Calculated properties

hexagonal TaNb₂WS₈ (P6̄m2) | r2SCAN-L | electronic DOS in a window of about ±0.4 eV centered on the Fermi energy 0.525 states/eV per atom
monoclinic CrMoIr₂ (P2/m), at the lattice parameters of CrFeIr₂ | PBEsol+DMFT | computed E_g 0.00 eV
monoclinic K₂Li₂HfSe₄ (C2/m) | HISS (remark: doubtful) | CBM effective mass 0.47 mₑ
monoclinic W₂Re₃S₆Se₄ (Cm), under 4 GPa | r2SCAN+D3(BJ) | electronic DOS in a window of about ±0.4 eV centered on the Fermi energy 0.291 states/eV per atom
trigonal Na₂TiN₂ (P3̄m1) | HSE06 | ΔE_f -0.59 eV per atom
triclinic C₆H₁₀Cl₄N₄Pt (P1̄), under 3 GPa | r2SCAN+D3(BJ)-ATM | computed E_g 2.59 eV
cubic Rb₂MnCl₆ (Fm3̄m), moments aligned ↑↑↓↓ | PBEsol | magnetic moment per atom 0.00 μB per atom
trigonal TiV₃In₂B₂ (P3m1), at the lattice parameters of TiV₃In₂C₂ | r2SCAN+D3(BJ) | electronic DOS in a window of about ±0.2 eV centered on the Fermi energy 0.466 states/eV per atom
cubic BeZrIrAl (P4̄3m) | PBEsol | optical reflectivity at a wavelength of 589 nm 46.01 % | index of refraction n for 589 nm light 4.418 | imaginary refractive index (589 nm) 1.837 | index of refraction n for 193 nm light 1.738 | imaginary refractive index (193 nm) 2.733
rhombohedral Sc₄CoZnAlGa (R3m) | r2SCAN | volume 18.2 Å^3/atom
tetragonal Ca₂LuCo₇P₃ (I4̄m2) | PBEsol | electronic DOS in a window of about ±0.4 eV centered on the Fermi energy 1.169 states/eV per atom | spin polarization ratio near the Fermi energy -22.57 % | maximum local spin moment 1.044 μ_B
In2BiS (P4/mmm) | HSE06 | ΔE_f -0.17 eV per atom
BaZn2Bi2 (P-3m1) | vdW-DF-cx (remark: doubtful: it includes the strain energy of another functional's geometry) | ΔE_f -0.37 eV per atom
orthorhombic CaLaCuS₃ (Cmcm) | HSE06 | computed minimum direct band gap 2.481 eV
hexagonal MgTi₂B₆ (P6/mmm) | PET-OMat-S (machine-learned potential) | bulk modulus K 218 GPa
monoclinic In₃BNAs₃ (Cm) | PET-MAD-S 1.6 (machine-learned potential) (remark: without LO-TO splitting) | maximum zone-center phonon frequency (no LO-TO splitting) 899 cm⁻¹
Sn2Si5C (I-4), +1.2% biaxial strain in the (001) plane | PBEsol | strain-induced change in total energy 2.410 meV per atom | average in-plane stress (σ_xx + σ_yy)/2 (tensile > 0) 1.632 GPa
tetragonal SrRu₂Ga₂ (I4/mmm) | HSE06 | electronic DOS in a window of about ±0.2 eV centered on the Fermi energy 0.863 states/eV per atom
zinc blende MnTe, (111) plane strained biaxially by -0.75% | LDA | volume 27.8 Å^3/atom [lab value: unstrained MnTe (P63/mmc): volume 25.25 Å³/atom (diffraction)]
tetragonal LaSe₂ (P4/nmm) | PBEsol | a 4.170 Å | cell length c 8.540 Å | mass density 6.637 g cm⁻³ | avg. NN distance r_NN 3.013 Å
Co5PdGe3 (Amm2) | r2SCAN | electronic DOS in a window of about ±0.2 eV centered on the Fermi energy 0.389 states/eV per atom | spin polarization ratio near the Fermi energy -35.70 % | maximum local spin moment 1.433 μ_B
cubic Cs₂NaCoC₆N₆ (Fm3̄m) | DD-r2SCANH | computed E_g 9.75 eV
hexagonal Ti₂PtAl₃ (P6₃/mmc), (0001) plane strained biaxially by +1% | PBEsol | strain perpendicular to the (0001) plane -0.636 %
tetragonal La₂Ir₄Si₄ON (P4/mmm) | PBEsol | mass density 10.34 g cm⁻³ | avg. NN distance r_NN 2.113 Å | a 4.051 Å | cell length c 11.63 Å | average Ir-site bond length (4 nearest neighbors) 2.348 Å